DFT (LDA) gives InGaAl2O6 (indium gallium aluminum oxide) (Cm) a heat of formation of -2.7 eV/atom.
DFT-PBEsol predicts that ordered Cd0.5Zn0.5S (R3m) has an atomic volume of 22 A^3/atom.
DFT-PBEsol gives TiSiS4 (P2) (remark: doubtful: it includes the strain energy of another functional's geometry) a heat of formation of -0.7 eV/atom.
Experimentally, unstrained CuO (C2/c) has a volume of 10.13 Å³/atom (diffraction). DFT-PBE predicts that CuO (copper oxide) (P4_2/mmc) (+2% biaxial strain parallel to (001)) has an atomic volume of 12 A^3/atom.
As measured, unstrained Pt3Ga (P4/mbm) has a volume of 14.76 Å³/atom (diffraction). PET-OMat-S (machine-learned potential) gives L12 Pt3Ga (Pm-3m) (+1.5% [111] uniaxial strain) an atomic volume of 15 A^3/atom.
MACE-MPA-0 (machine-learned potential) gives CuInSnO4 (copper indium tin oxide) (Pmc2_1) (at p = 5 GPa) an atomic volume of 12 A^3/atom.
DFT-PBEsol predicts that Ga2NAs (P3m1) has an a-axis lattice constant of 3.570 angstrom, a unit-cell edge length c of 6.025 angstrom, a density of 5.701 g/cm^3 and a mean nearest-neighbour (NN) spacing of 2.090 angstrom.
EAM (force field) gives intermetallic Mg2Cu3Au (R-3m) (remark: doubtful: it relaxed to a cell whose proportions differ from the given one's by over 8%) a Hill shear modulus of 32.52 GPa, an E_Hill of 88.19 GPa, an elastic stiffness constant C11 of 135.8 GPa, an elastic stiffness constant C12 of 74.97 GPa, an elastic stiffness constant C13 of 83.23 GPa and an elastic stiffness constant C33 of 172.5 GPa.
rVV10 gives Mo2S2SeTe (P3m1) (+0.5% biaxial strain parallel to (0001)) an a-axis lattice constant of 3.360 angstrom, a unit-cell edge length c of 13.04 angstrom, a density of 6.024 g/cm^3, a mean nearest-neighbour (NN) spacing of 2.525 angstrom, a shortest center-to-vertex distance in the Se coordination polyhedron of 2.578 angstrom and a distance from Se to its farthest first-shell neighbor of 2.578 angstrom.
DFT-PBEsol gives Ag2GaAlO4 (P-3m1) a density of 6.831 g/cm^3, a mean nearest-neighbour (NN) spacing of 1.990 angstrom, an a-axis lattice constant of 2.934 angstrom, a unit-cell edge length c of 12.27 angstrom and a mean distance between the silver site and the 2 closest atoms of 2.083 angstrom.
In experiments on SnO2 (P42/mnm), the Debye temperature is 570 K. optB88-vdW gives alpha-PbO2-type SnO2 (Pbcn) a θD from elastic constants of 455.7 K.
In the lab, unstrained BaZrO3 (cubic perovskite, Pm-3m) shows a smallest direct gap of 5.3 eV (Γ-Γ). HSE06@PBE predicts that cubic BaZrO3 (Pm-3m) (-1% [111] uniaxial strain) has a computed direct band gap of 5.162 eV.
r²SCAN+rVV10 gives ordered Sn0.5Ge0.5O (P4/nmm) (+0.8% biaxial strain parallel to (001)) an energy difference ΔE with respect to the unstrained lattice of 1.097 meV atom⁻¹ and a direction-averaged in-plane stress σip (positive for tension) of 1.794 GPa.
DFT-PBEsol gives TiSiC2 (P3m1) a computed band gap of 0.0 eV.
PBE+U gives CdCoMn4O8 (cadmium cobalt manganese oxide) (F-43m) a heat of formation of -1.8 eV/atom.
DFT-PBE predicts that Ti4Nb3Al9 (P4/mmm) (-1% biaxial strain in the (001) plane) has a DOS within ~0.4 eV of EF of 0.623 states/eV per atom.
SevenNet-l3i5 (machine-learned potential) gives LiSbOS (R3m) a lowest zone-centre optic mode frequency (negative when imaginary) of -169.2 cm⁻¹.
DFT (LDA) predicts that GeBiSbSe4 (R3m) has a heat of formation of -0.2 eV/atom.
SCAN predicts that a 2D sheet of TlBr (thallium bromide) has a valence band maximum below the vacuum level of 5.6 eV.
As measured, unstrained ZnO (wurtzite, P63mc) has a band gap of 3.2 eV. HSE06@PBE predicts that ZnO (zinc oxide) (+1.5% [11-20]/[0001] shear strain) has a computed direct band gap of 2.651 eV.
DFT-r2SCAN predicts that ordered W0.25Mo0.75N (P3m1) (ordered P3m1 structure with 6% unlike-atom pairs) has a DOS within ~0.4 eV of EF of 0.369 states/eV per atom and a ΔE vs. P-6m2 order of -22.82 meV atom⁻¹.
DFT-r2SCAN gives SrCu2O2 (strontium copper oxide) (I4_1/amd) (-2% biaxial strain parallel to (110)) an atomic volume of 14 A^3/atom.
DFT-PBEsol predicts that KBiHf2O6 (potassium bismuth hafnium oxide) (Amm2) (at p = 8 GPa) has a directionally averaged hole effective mass (harmonic mean) of 1.642 m0.
DFT-PBEsol predicts that In2AlAs3 (indium aluminum arsenide) (Imm2) (lattice parameters set to In2GaAs3 values) has a lowest zone-centre optic mode frequency (negative when imaginary) of 52.75 cm⁻¹.